2H-tungsten diselenide by r²SCAN+rVV10 → hole mass (harmonic mean over directions) 0.847 m_e; vs expt.: WSe2 (1H monolayer, P63/mmc): hole mass = 0.42 m_e (monolayer, doped, scanning SET compressibility)
monoclinic ordered Zr₀.₅Hf₀.₅O₂ (P2₁), keeping the ZrTiO₄ lattice by DFT (r2SCAN) (remark: doubtful) → hole mass (harmonic mean over directions) 1.649 m_e
tetragonal AlNaTe₂ (I4/mcm), uniaxial [100] strain of +4.5%, laterally clamped by SCAN (remark: doubtful) → hole mass (harmonic mean over directions) 0.770 m_e
tetragonal Zr₂PbBaO₆ (P4/mmm), under uniaxial strain of -3% in the [110] direction by DFT-PBE → hole mass (harmonic mean over directions) 1.538 m_e
monoclinic ordered Sn₀.₂₅Si₀.₇₅O₂ (C2/m), +4.5% [100]/[010] shear strain by DFT (LDA) → hole mass (harmonic mean over directions) 1.426 m_e
Al3As2Sb (I-4m2), +1.5% uniaxial strain along [001] by r²SCAN+D3(BJ) → hole mass (harmonic mean over directions) 0.239 m_e
monoclinic Mg₂HgO₃ (Cm) by DFT-PBE (remark: doubtful) → hole mass (harmonic mean over directions) 2.682 m_e
orthorhombic germanium difluoride (P2₁2₁2₁), under uniaxial strain of +4.5% in the [001] direction by DFT (LDA) → hole mass (harmonic mean over directions) 2.346 m_e
monoclinic Ge₂CO₆ (C2) by DFT-PBE → hole mass (harmonic mean over directions) 3.686 m_e
trigonal ordered Ga₀.₅Al₀.₅As₀.₅Sb₀.₅ (P3m1) by DFT (LDA) (remark: doubtful: the gap is so narrow that the bands may be inverted) → hole mass (harmonic mean over directions) 0.135 m_e
zinc selenide, uniaxial [110] strain of +2.4%, laterally clamped by DFT-PBE → hole mass (harmonic mean over directions) 0.215 m_e, energy relative to the unstrained cell 3.557 meV/atom, uniaxial stress, positive in tension 2.294 GPa; vs expt.: unstrained ZnSe (zincblende, F-43m): hole mass = 0.6 m_e (300 K)
W₃S₄Se₂, two-dimensional structure by WC → hole mass (harmonic mean over directions) 0.441 m_e
orthorhombic InSc₂YN₄ (Pmm2), +1% (001) biaxial strain by DFT-PBEsol → hole mass (harmonic mean over directions) 0.365 m_e, energy relative to the unstrained cell 2.932 meV/atom, mean in-plane stress, positive in tension 3.957 GPa
trigonal ordered Cd₀.₈Hg₀.₂Te (P3m1) by DFT-PBE → hole mass (harmonic mean over directions) 0.160 m_e
tetragonal Ga₂BiLaO₆ (I4̄2m) by r²SCAN+rVV10 → hole mass (harmonic mean over directions) 1.419 m_e
NbS2Cl2 (C2/m), -1.2% uniaxial strain along [001] by PBE+D3(BJ) (remark: doubtful) → hole mass (harmonic mean over directions) 2.140 m_e